compound, symmetry, case, theory, work function [eV], experiment
TaSe2 (tantalum(IV) selenide), P6_3/mmc, "atomically thin sheet, 4L", PBE+D3(BJ), 5.4, "TaSe2 (P63/mmc): work function = 5.5 eV (film, 4 layers, in-situ ultraviolet photoemission)"
TiTaNbC3 (titanium tantalum niobium carbide), P3m1, "(11-20)-oriented surface, thickness t = 7.7 Å", PBE, 3.8, -
Ni2GeSi, P21, "(100) surface, 4.6 Å film", PBE, 4.4, -
PdNiGe2 (palladium nickel germanide), Pmn2_1, "(100)-oriented surface, thickness t = 7.1 Å", PBE+rVV10L, 4.6, -
V2RuCoSi2 (vanadium ruthenium cobalt silicide), Pmn2_1, "(100)-oriented surface, thickness t = 7.4 Å", r2SCAN, 4.7, -
Ti2VN3 (titanium vanadium nitride), I4/mmm, "(001)-oriented surface, thickness t = 12.5 Å", r2SCAN, 3.0, -
NaTl-type LiZn, -, "(111)-oriented surface, thickness t = 7.1 Å", revPBE, 2.2, -
face-centered cubic gold, -, "(111)-oriented surface, thickness t = 4.7 Å", revPBE, 5.1, "work function = 5.31 eV (fcc, (111) face)"
Ta-W compound TaW, Cmmm, "(100)-oriented surface, thickness t = 14.4 Å", r2SCAN, 4.0, -
CuO (copper monoxide), P4_2/mmc, "(101)-oriented surface, thickness t = 7.6 Å", PBEsol, 5.5, "CuO (C2/c): work function = 5.34 eV (photoelectric threshold of semiconductor, surface possibly not fully clean)"
B20 NiSi, P213, "(001) surface, 6.8 Å film", PBE, 4.6, NiSi (Pnma): work function = 4.84 eV
SrPbCuO3 (strontium lead copper oxide), Imm2, "(100)-oriented surface, thickness t = 3.5 Å", PBEsol, 2.5, -
ordered CoGe0.5Si0.5, P2_1, "(001)-oriented surface, thickness t = 17.9 Å", LAK, 4.5, -
Cd-Al compound CdAl2, Immm, "(100)-oriented surface, thickness t = 10.1 Å", PBEsol, 4.1, -
ordered NbAs0.5P0.5, Imm2, "(010)-oriented surface, thickness t = 5.1 Å", r2SCAN, 4.5, -
Ag4Te3, R-3m, "(10-11) surface, 7.2 Å film", PBE+D3(BJ), 5.0, -
2H-tantalum disulphide, -, "atomically thin sheet, 3L", WC, 6.0, TaS2 (P63/mmc): work function = 5.6 eV
HfVN2 (hafnium vanadium nitride), P-6m2, "(11-20)-oriented surface, thickness t = 3.6 Å", LDA, 2.7, -
PtPdSi2, Pmn21, "(100) surface, 3.6 Å film", PBE, 4.9, -
In2GaSb3 (indium gallium antimonide), Imm2, "(010)-oriented surface, thickness t = 6.8 Å", LDA, 4.8, -
PtNiGeSi, P4mm, "(110) surface, 9.5 Å film", PBE, 4.7, -
Ti-W compound TiW, Cmmm, "(010)-oriented surface, thickness t = 11.3 Å", PBEsol, 4.7, -
Si2CGe, P3m1, "(11-20)-oriented surface, thickness t = 3.4 Å", PBEsol, 4.5, -
TiGeSi, Fdd2, "(010)-oriented surface, thickness t = 6.5 Å", r2SCAN, 3.9, -